Calculated properties

We ran GGA-PBEsol on Mg2CdO3 (C2/m, No. 12) and found that its mean atomic volume is 10.7 Å^3/atom.

When Zn3SSe2 (P-3m1, No. 164) is calculated with r²SCAN, the mean atomic volume is 17.9 Å^3/atom.

When willemite-II Si3N4 (ε_[111] = -2.4%, uniaxial) is calculated with MACE-MPA-0 (machine-learned potential), the mean atomic volume is 9.6 Å^3/atom. Experimentally, unstrained Si3N4 (P63/m) has a volume of 10.39 Å³/atom (150 K, diffraction).

We ran GGA-PBE on Mn2IrCu (Pmmm, No. 47) and found that its mean atomic volume is 13.1 Å^3/atom.

We ran GGA-PBE on Pb3HfTi2O9 (P-3m1) (-2% biaxial strain in the (10-10) plane) and found that its mean atomic volume is 12.9 Å^3/atom.

When WMoS3Se (P3m1, No. 156) (-1% (0001) biaxial strain) is calculated with GFN1-xTB (tight binding), the mean atomic volume is 17.4 Å^3/atom.

We ran PET-OMat-S (machine-learned potential) on AuCu3-type YPt3 and found that its mean atomic volume is 17.5 Å^3/atom. In the lab, YPt3 (Pm-3m) shows a volume of 16.93 Å³/atom (diffraction).

We ran GGA-PBEsol on MoAl12 (Im-3) and found that its mean atomic volume is 16.5 Å^3/atom.

We ran SevenNet-l3i5+D3(BJ) (machine-learned potential) on Ga6Al2TeSe7 (P3m1) (-0.5% biaxial strain in the (10-10) plane) and found that its mean atomic volume is 25.2 Å^3/atom.

We ran GGA-PBE on Fe3CoPdNi (Amm2, No. 38) and found that its mean atomic volume is 12.2 Å^3/atom.

We ran GGA-PBEsol on In5AlSb6 (P-4m2, No. 115) (at 6 gigapascals) and found that its mean atomic volume is 30.3 Å^3/atom.

We ran SevenNet-l3i5 (machine-learned potential) on RbNiCl3 (P63/mmc, No. 194) and found that its mean atomic volume is 25.8 Å^3/atom. Experimentally, it has a volume of 24.74 Å³/atom (diffraction).

When MgZn5O6 (Cm, No. 8) is calculated with MACE-MPA-0 (machine-learned potential), the mean atomic volume is 12.4 Å^3/atom.

When hexagonal WN (P-6m2, No. 187) (-0.5% (11-20) biaxial strain) is calculated with CHGNet 0.3.0 (machine-learned potential), the mean atomic volume is 10.4 Å^3/atom. Experiment gives unstrained WN (P-6m2) a volume of 10.23 Å³/atom (diffraction).

When SnPb3TeSe3 (Cm, No. 8) is calculated with r²SCAN, the mean atomic volume is 31.0 Å^3/atom.

We ran PBE+D3 on In3GaP4 (P-43m) and found that its mean atomic volume is 24.9 Å^3/atom.

We ran PET-OMat-S (machine-learned potential) on Li2MnV3O8 (R3m, No. 160) and found that its mean atomic volume is 10.8 Å^3/atom.

When YSc2N3 (P-3m1, No. 164) (ε_[1-100] = -0.8%, uniaxial) is calculated with GGA-PBEsol, the mean atomic volume is 12.2 Å^3/atom.

When Li2TaNbO6 (C2, No. 5) (ε_[010] = -2%, uniaxial) is calculated with GGA-PBEsol, the mean atomic volume is 11.7 Å^3/atom.

We ran PET-OMat-S (machine-learned potential) on In3AlP2As2 (Fmm2) (Amm2 order with 50% unlike pairs) and found that its mean atomic volume is 26.3 Å^3/atom.

When BaMnAu2 (P4/mmm, No. 123) is calculated with SevenNet-0 (machine-learned potential), the mean atomic volume is 24.5 Å^3/atom.

We ran SCAN on chalcopyrite MgSiP2 (ε_[001] = +1.6%, uniaxial) and found that its mean atomic volume is 20.8 Å^3/atom. Experimentally, unstrained MgSiP2 (I-42d) has a volume of 20.65 Å³/atom (diffraction).

When HfVO4 (P4/mmm, No. 123) is calculated with PET-OMat-S (machine-learned potential), the mean atomic volume is 10.1 Å^3/atom.

We ran LDA on CSi3 (P-4m2, No. 115) and found that its mean atomic volume is 14.4 Å^3/atom.